We ran PBEsol on InAu3 in Fm-3m and found that its mass per unit volume is 16.28 g/cm³, its avg. NN distance r_NN is 2.859 Å, its lattice parameter along the a axis is 6.604 Å and its avg. NN distance at the Au site (8 neighbors) is 2.859 Å.

We ran PBE on CePtSi2 in Cmcm (+1% biaxial strain in the (100) plane) and found that its spin polarization near the Fermi level is 57.98 %, its maximum site-projected spin moment is 0.381 μB, its E_strained − E_unstrained is 2.578 meV per atom and its mean biaxial stress (tension positive) is 2.165 GPa. When unstrained CePtSi2 (CeNiGe2-type orthorhombic, Cmcm) is measured, the ordered moment is 0.45 μB (powder, for Ce, 0.3 K, neutron diffraction).

We ran r2SCAN on cubic ZrSiO4 in F-43m and found that its formation energy from the elements is -3.25 eV atom⁻¹. As measured, ZrSiO4 (zircon, I41/amd) has a formation enthalpy of -3.5125 eV/atom (298 K).

When trigonal ordered ZnS0.5Te0.5 in P3m1 (shear strain of +3.38% between the [1-100] and [11-20] directions) is calculated with Stillinger-Weber (force field), the E_strained − E_unstrained is 3.685 meV per atom and the shear stress component is 1.442 GPa.

When brookite TiO2 in Pbca (-0.8% biaxial strain in the (010) plane) is calculated with PBE, the E_strained − E_unstrained is 1.271 meV per atom and the mean biaxial stress (tension positive) is -2.136 GPa.

When MnBi2Se4 in C2/m (-1.5% biaxial strain in the (001) plane, other dimensions held) is calculated with PBE, the magnetic moment per atom is 0.71 μ_B/atom.

When a 2D sheet of GeBiSbTe4 is calculated with HSE06@PBE, the E_vac − E_VBM is 5.29 eV.

We ran PET-MAD-S 1.6+D3(BJ) (machine-learned potential) on tetragonal CdZn2O3 in I-4m2 (+1.5% (001) biaxial strain, out-of-plane dimension fixed) (remark: without LO-TO splitting) and found that its highest optical phonon frequency at Γ is 507 1/cm.

When orthorhombic WMoP2I2 in Pmc2_1 (-4.5% (010) biaxial strain, out-of-plane dimension fixed) is calculated with r2SCAN, the electronic density of states near the Fermi level (within about 0.4 eV) is 0.506 states/eV per atom.

We ran PBEsol on monoclinic Nb2W2Mo in Cm (+3% (001) biaxial strain, out-of-plane dimension fixed) and found that its theoretical VBM–CBM gap is 0.00 eV.

We ran PBE+D3(BJ) on hexagonal InGaSSe in P-6m2 ((0001) biaxial strain, ε = +2%) and found that its strain perpendicular to the (0001) plane is -1.337 %.

We ran GLLB-SC on AuAlCl4 in C2/m and found that its hole conductivity effective mass (directional harmonic mean) is 2.712 m0.